Calculated properties

hexagonal ZnS, -2.4% uniaxial strain along [11-20] | PET-OMAD-S (machine-learned potential) | volume 19 Å³ per atom [experimental value: unstrained ZnS (P63mc): volume 19.81 Å³/atom (diffraction)]
tetragonal Pd2PtMg3 (P4/mmm) | DFT-HSE06 (remark: doubtful) | density of states within about 0.2 eV of the Fermi level 0.183 states/eV per atom
Sr4IrAu (P4/mmm) | DFT-PBEsol | lowest optical phonon at the zone centre (negative if imaginary) 38.48 cm⁻¹
2H delafossite InAgO2 | DFT-HSE06 | volume 15 Å³ per atom [experimental value: InAgO2 (R-3m): volume 14.63 Å³/atom (diffraction)]
tetragonal PbCs2Cl2At2 (I4/mmm) | DFT-r2SCAN | calculated band gap 2.7 eV
tetragonal Ni3Ti5 (P4/mmm) | DFT-PBEsol | lattice constant a 2.956 Å | lattice constant c 12.74 Å | density 6.198 g/cm³ | mean distance to the nearest neighbour 2.580 Å
trigonal PbLaSbO6 (P312), at 10 GPa | MACE-MPA-0+D3(BJ) (machine-learned potential) | volume 14 Å³ per atom
orthorhombic Ga3AgSc2 (Pmm2) | DFT-r2SCAN | volume 18 Å³ per atom